Direct gap, by material and method

### NiMoO4 (C2/m)
| source | value | notes |
|---|---|---|
| r²SCAN+U | 3.64 eV | calculated |
| lab | 2.99 eV | smallest direct gap, single crystal, 295 K, optical absorption |

### anatase TiO2 (I41/amd)
| source | value | notes |
|---|---|---|
| PBE0 | 4.71 eV | calculated |
| revM06 | 6.13 eV | calculated |
| GW (G0W0@r²SCAN) | 4.08 eV | calculated |
| r²SCANh | 3.74 eV | calculated |
| GW (G0W0@PBE) | 3.94 eV | calculated |
| DFT (PBE) | 2.42 eV | calculated |
| DFT-LDA | 2.38 eV | calculated |
| GW (G0W0@PBEsol) | 3.96 eV | calculated |
| lab | 3.5 eV | smallest direct gap, anatase |
| lab | 3.98 eV | smallest direct gap, anatase, experiment quoted from earlier work |

### chalcopyrite AgInTe2
| source | value | notes |
|---|---|---|
| B3LYP, on the r²SCAN+rVV10 structure | 1.18 eV | calculated |
| r²SCANh | 1.07 eV | calculated |
| GW (G0W0@r²SCAN) | 0.90 eV | calculated |
| PBE0 | 1.58 eV | calculated |
| DFT (PBEsol) | 0.08 eV | calculated |
| r2SCAN meta-GGA | 0.54 eV | calculated |
| HISS, on the r²SCAN+rVV10 structure | 1.31 eV | calculated |
| GLLB-SC | 0.66 eV | calculated |
| lab | 1.12 eV | smallest direct gap, 300 K, absorption |

### CuBiW2O8 (P1)
| source | value | notes |
|---|---|---|
| DFT (PBEsol) | 1.21 eV | calculated |
| sX-LDA | 2.49 eV | calculated |
| OFR2 | 1.30 eV | calculated |
| r2SCAN meta-GGA | 1.32 eV | calculated |
| GW (G0W0@r²SCAN) | 2.14 eV | calculated |
| DD-r²SCANH | 2.54 eV | calculated |
| DFT-LDA | 1.02 eV | calculated |
| HSE06 hybrid DFT | 2.37 eV | calculated |
| lab | 1.91 eV | smallest direct gap, powder, UV-visible absorption |
| lab | 1.95 eV | smallest direct gap, powder, optical absorption |